compound; space group; experiment; method; atomic volume [A^3/atom]
β-tin-type InSb; -; InSb (F-43m): volume 34.12 Å³/atom (diffraction); PET-MAD-S 1.6 (machine-learned potential); 27.5
CdS; P63mc; CdS (F-43m): volume 24.81 Å³/atom (diffraction); PBE; 25.9